DFT results

ordered Ge0.375Si0.625 (Amm2, no. 38), -1.6% strain applied along the [010] axis; GFN1-xTB (tight binding); E_strain 2.106 meV per atom; uniaxial tensile stress (negative in compression) -1.835 GPa
Pb2BiTaO6 (Pmm2, no. 25), pressure: 6 GPa; rev-vdW-DF2; unit cell dimension a 3.947 Å; cell length b 7.902 Å; unit-cell parameter c 4.959 Å; theoretical density 9.665 g/cm³; average nearest-neighbor distance 2.078 Å; shortest center-to-vertex distance in the Bi coordination polyhedron 2.184 Å
Hf3ZrNb2N6 (P3m1), -1% biaxial strain in the (0001) plane; LDA; electronic DOS in a window of about ±0.4 eV centered on the Fermi energy 0.334 states/eV per atom
BiNbO2 (R-3m); PBEsol; E_form -1.61 eV atom⁻¹
ilmenite-type ZnSiO3 (R-3); r2SCAN (remark: doubtful: it includes the strain energy of another functional's geometry); E_form -2.41 eV atom⁻¹; vs lab value: ZnSiO3 (phase not stated): formation enthalpy -1260 kJ/mol (298 K)
matlockite-type BaFI (P4/nmm); PBE; lowest ω_opt(Γ) (< 0 if imaginary) 58.34 cm⁻¹; average ε∞ 3.630; static refractive index n(0) averaged over directions 1.905; ne − no -0.058
Zn2SSe (P3m1), -1.5% uniaxial strain along [11-20]; PBEsol; V/N 20.7 Å3/atom
WRuN2 (Pmm2); PET-OMat-S (machine-learned potential); E_form 0.21 eV atom⁻¹
HfNi12Ga3 (P4/mmm, no. 123); PBE; V/N 11.8 Å3/atom
Ta2TiMoS8 (Pmm2, no. 25), (010) biaxial strain, ε = +0.5%; r2SCAN+D3(BJ); unit cell dimension a 3.288 Å; cell length b 12.16 Å; unit-cell parameter c 5.758 Å; theoretical density 5.497 g/cm³; average nearest-neighbor distance 2.439 Å; shortest center-to-vertex distance in the Ta coordination polyhedron 2.454 Å
ZrGeSiO6 (P2, no. 3); HSE06@PBE; calculated VBM–CBM gap 6.39 eV
LuCuSSe (I41md, no. 109); LDA (remark: doubtful: it includes the strain energy of another functional's geometry); E_form -1.14 eV atom⁻¹
eta2-AlCu, uniaxially strained by +4.5% along [001], zero transverse strain; r2SCAN; average nearest-neighbor distance 2.481 Å; shortest center-to-vertex distance in the Al coordination polyhedron 2.397 Å; longest Al bond length in the first coordination shell 3.159 Å
K3NbO8 (I-42m); PBEsol; me* 2.19 m0
lithium scandium tetrafluoride (R-3m, no. 166), pressure: 2.5 GPa; AM05; V/N 10.8 Å3/atom
Mo2Se3Te (P3m1), -0.5% uniaxial strain along [11-20]; MACE-MPA-0+D3(BJ) (machine-learned potential); E_strain 0.225 meV per atom; uniaxial tensile stress (negative in compression) -0.693 GPa
LaBiAl2O6 (P-3m1); HSE06@PBE; calculated Eg (direct) 3.763 eV
ScNbC2 (R-3m, no. 166); PBE; unit cell dimension a 3.202 Å; unit-cell parameter c 15.92 Å; theoretical density 5.705 g/cm³; average nearest-neighbor distance 2.255 Å; shortest center-to-vertex distance in the C coordination polyhedron 2.233 Å; longest C bond length in the first coordination shell 2.319 Å
divanadium pentoxide (Cmmm, no. 65); PBE (remark: without LO-TO splitting); highest Γ-point phonon frequency 699 cm⁻¹; vs lab value: V2O5 (layered V2O5 (PDF 41-1426), Pmmn): highest zone-centre phonon 996 cm⁻¹ (powder, operando Raman spectroscopy)
ordered GaAs0.75Sb0.25 (Cm, no. 8); r2SCAN; mean bond length between the Ga site and its 4 nearest neighbours 2.507 Å
NiCuSi2 (Pmn21); rSCAN; electronic DOS in a window of about ±0.2 eV centered on the Fermi energy 0.378 states/eV per atom
MnFeCo3Ni3 (P-4m2, no. 115), pressure: 3 GPa; PBEsol; relative volume variation -1.494 %
CrMoC2 (R-3m, no. 166), (0001) biaxial strain, ε = +1%; rSCAN; total magnetic moment per atom 0.50 μB per atom
MgCd5O6 (P31m, no. 157); MACE-MPA-0 (machine-learned potential); V/N 16.1 Å3/atom
lithium auride (Pm-3m, no. 221), at the lattice parameters of LiHg; r2SCAN; electronic DOS in a window of about ±0.2 eV centered on the Fermi energy 0.205 states/eV per atom; c11 14.97 GPa; c12 20.87 GPa; c44 22.73 GPa
Ca2Ti2MnO8 (C2/m, no. 12), (001) biaxial strain, ε = +2%; PBEsol; lowest ω_opt(Γ) (< 0 if imaginary) 64.14 cm⁻¹
CdMnSe2 (Cm, no. 8), +1.5% strain applied along the [001] axis; r2SCAN; me* 0.18 m0
iron monoboride (Pnma, no. 62), (001) biaxial strain, ε = -0.5%; PBEsol; calculated VBM–CBM gap 0.00 eV; vs lab value: unstrained FeB (Pnma): band gap 0 eV (a metal, no gap)
MgCdH3F (Amm2, no. 38); HSE06+D3(BJ); calculated VBM–CBM gap 2.96 eV
ilmenite-type lithium metatantalate (R-3, no. 148); PBEsol (remark: doubtful: it includes the strain energy of another functional's geometry); E_form -2.73 eV atom⁻¹; vs lab value: LiTaO3 (rhombohedral, R3c): formation enthalpy -1416 kJ/mol, or -2.935 eV/atom (powder, 298 K, oxide melt solution calorimetry with thermochemical cycle)
HfZrAlN3 (P3m1, no. 156); LDA; electronic DOS in a window of about ±0.2 eV centered on the Fermi energy 0.154 states/eV per atom
HgSiN2 (P3m1), at 7.5 GPa; r2SCAN (remark: doubtful); electronic DOS in a window of about ±0.2 eV centered on the Fermi energy 0.053 states/eV per atom